DFT results

Within r2SCAN+rVV10, I2Mg (No. 137) is found to have a mean atomic volume of 40.0 Å³ per atom. As measured, I2Mg (P-3m1) has a volume of 34.18 Å³/atom (150 K, diffraction). TmRhS3 (R-3) was studied in r2SCAN, where its mass density equals 6.12 g/cm³ and its E_hull (compound itself excluded from the hull) equals 146 meV/atom.